Calculated properties

r2SCAN+rVV10 run on tetragonal Ti3FeRh2 (P4/mmm) finished: atomic volume = 13.9 Å³ per atom
PET-OMat-S (machine-learned potential) run on cubic Hf4Ir3RhCo4Ga4 (P-43m) finished: atomic volume = 15.0 Å³ per atom
DFT-PBEsol run on orthorhombic CoPdPt3Ni4 (Fmm2) finished: atomic volume = 12.6 Å³ per atom
DFT-r2SCAN run on orthorhombic AuAgIn2Te4 (Fmm2) finished: atomic volume = 33.7 Å³ per atom
PET-OMat-S (machine-learned potential) run on Nb2RuCo3 (P63/mmc) finished: atomic volume = 13.4 Å³ per atom
SevenNet-l3i5 (machine-learned potential) run on orthorhombic Mg2LaPt (Cmcm) finished: atomic volume = 23.7 Å³ per atom
DFT-r2SCAN run on orthorhombic HfMo2O8 finished: atomic volume = 17.8 Å³ per atom
PBE0 run on tetragonal Be2CuGaSe4 (I-42m) finished: atomic volume = 19.5 Å³ per atom
EAM (force field) run on Au2Cu3 (R-3m) finished: atomic volume = 14.8 Å³ per atom
DFT-r2SCAN run on Y4Zr4BiSb3 (Amm2) finished: atomic volume = 25.7 Å³ per atom
DFT-PBEsol run on HgZn4SeTe4 (Cm) finished: atomic volume = 28.1 Å³ per atom
EAM (force field) run on rhombohedral Ag2Cu3 (R-3m) finished: atomic volume = 14.1 Å³ per atom
DFT-r2SCAN run on MnRh3Pt (P21/m) (remark: not the ground state) finished: atomic volume = 14.1 Å³ per atom
DFT-r2SCAN run on VRh3 (Pm-3m) finished: atomic volume = 13.4 Å³ per atom [observed: volume = 13.66 Å³/atom (diffraction)]
r2SCAN+D3(BJ)-ATM run on rhombohedral Ag3Cu (R-3m) finished: atomic volume = 15.7 Å³ per atom
DFT-r2SCAN run on rhombohedral CsICl6 (R-3m) finished: atomic volume = 32.9 Å³ per atom
SevenNet-l3i5 (machine-learned potential) run on SrPb3Cu2O4F4 (Amm2) finished: atomic volume = 15.4 Å³ per atom
EAM (force field) run on orthorhombic Ni2AgCuAl4 (Pmm2) finished: atomic volume = 14.9 Å³ per atom
MACE-MPA-0 (machine-learned potential) run on cubic NaMoF6 (Fm-3m) finished: atomic volume = 20.1 Å³ per atom [observed: volume = 17.19 Å³/atom (diffraction)]
EAM (force field) run on orthorhombic Cu2Ag3Al4 (Fmm2) finished: atomic volume = 15.8 Å³ per atom
DFT-PBEsol run on orthorhombic Ta2Ti3WMo10 (Pmmm) finished: atomic volume = 15.5 Å³ per atom
AM05 run on Pd7Cu2 (C2/m) finished: atomic volume = 13.8 Å³ per atom
DFT-r2SCAN run on monoclinic CoPt2Ge4 (C2/m) finished: atomic volume = 16.0 Å³ per atom
DFT-PBEsol run on tetragonal BaMg2AgSi (I4mm) finished: atomic volume = 24.4 Å³ per atom